Ga2 S3 Se2 (#12) was studied in r2SCAN+D4, where its formation energy equals -0.48 eV/atom.

Within PBEsol, O4 Rh1 V1 (#109) is found to have a formation energy of -1.71 eV/atom.

Within TM, ordered Ga₀.₇₅Al₀.₂₅As₀.₂₅Sb₀.₅P₀.₂₅ (#6) (remark: doubtful: the cell isn't fully relaxed) is found to have a formation energy of -0.20 eV/atom.

Cd1 O3 Zn2 (#156) was studied in r2SCAN, where its formation energy equals -1.43 eV/atom.

Within r2SCAN+D3(BJ), ordered Cs₀.₆Li₀.₄I (#44) (remark: doubtful: it includes the strain energy of another functional's geometry) is found to have a formation energy of -1.82 eV/atom.

Within r2SCAN, MgTaPt2 (P4/mmm) is found to have a formation energy of -0.80 eV/atom.

Within PBEsol, Co5Ga (Cmmm) is found to have a formation energy of -0.06 eV/atom.

Within r2SCAN, Bi3 In4 O12 Sb1 (#6) is found to have a formation energy of -1.52 eV/atom.

Cu1 Pd1 Sc1 Sn1 (#216) was studied in RPA@r2SCAN, where its formation energy equals -0.68 eV/atom.

Within HSE06, Ag1 Al1 S1 Te1 (#9) is found to have a formation energy of -0.66 eV/atom.

Au2CoSnS4 (I-42m) was studied in r2SCAN+rVV10, where its formation energy equals -0.13 eV/atom.

Within MACE-MPA-0+D3(BJ) (machine-learned potential), cubic spinel CdIn₂O₄ is found to have a formation energy of -1.67 eV/atom.

Ag3 Cl6 In2 Li1 (#5) was studied in r2SCAN, where its formation energy equals -0.95 eV/atom.

Within MACE-MPA-0 (machine-learned potential), AlRh2NiC (P4/mmm) is found to have a formation energy of -0.27 eV/atom.

Within r2SCAN+rVV10, Cu2 Mg1 Te4 V1 (#121) is found to have a formation energy of -0.33 eV/atom.

ordered YGa₀.₅Al₀.₅ (#225) was studied in r2SCAN, where its formation energy equals -0.55 eV/atom.

Ca2Al2Se5 (P-3m1) was studied in r2SCAN (remark: doubtful: it includes the strain energy of another functional's geometry), where its formation energy equals -1.53 eV/atom.

In2 N5 Sc2 Y1 (#44) was studied in BLYP (remark: doubtful: it includes the strain energy of another functional's geometry), where its formation energy equals -1.10 eV/atom.

Ag2 O7 P2 (#12) was studied in N12, where its formation energy equals -1.45 eV/atom.

Al1 As5 Ga2 Y2 (#160) was studied in vdW-DF (remark: doubtful: it includes the strain energy of another functional's geometry), where its formation energy equals -0.61 eV/atom.

Hf1 S1 Se1 (#11) was studied in RPA@r2SCAN, where its formation energy equals -1.66 eV/atom.

C4 Cr1 Hf1 Si2 (#156) was studied in r2SCAN+rVV10, where its formation energy equals -0.02 eV/atom.

Within BEEF-vdW, Cd3Pt4Cu (I4/mmm) is found to have a formation energy of -0.26 eV/atom.

ordered Ta₀.₂₅Nb₀.₇₅As₀.₂₅P₀.₇₅ (#25) was studied in LDA (remark: doubtful: it includes the strain energy of another functional's geometry), where its formation energy equals -0.99 eV/atom.

Ba2Ag3Ga (Pmm2) was studied in PET-OMat-S (machine-learned potential), where its formation energy equals -0.31 eV/atom.

In experiments on O3 V2 (corundum, R-3c), the formation enthalpy is -1229 kJ/mol. Within HSE06, O3 V2 (#71) is found to have a formation energy of -2.36 eV/atom.

ordered Cs₀.₅Rb₀.₅AgBr₀.₅Cl₁.₅ (#8) was studied in r2SCAN, where its formation energy equals -1.42 eV/atom.

Within PBEsol, Cu1 Pt2 W1 (#47) is found to have a formation energy of -0.21 eV/atom.

Nb1 Pt3 (#139) was studied in LAK (remark: doubtful: it includes the strain energy of another functional's geometry), where its formation energy equals -0.68 eV/atom.

Within TPSS, ordered Mg₀.₂₅Zn₀.₇₅Se₀.₇₅Te₀.₂₅ (#25) is found to have a formation energy of -0.76 eV/atom.

Experiment gives Hf1 Pd1 (Cmcm) a formation enthalpy of -134.8 kJ/mol, or -0.6986 eV/atom (high-temperature mixing calorimetry at 1400 K). Hf1 Pd1 (#51) was studied in r2SCAN, where its formation energy equals -0.62 eV/atom.

Au2InAlTe4 (I-4) was studied in r2SCAN+SOC (remark: doubtful: it includes the strain energy of another functional's geometry), where its formation energy equals -0.30 eV/atom.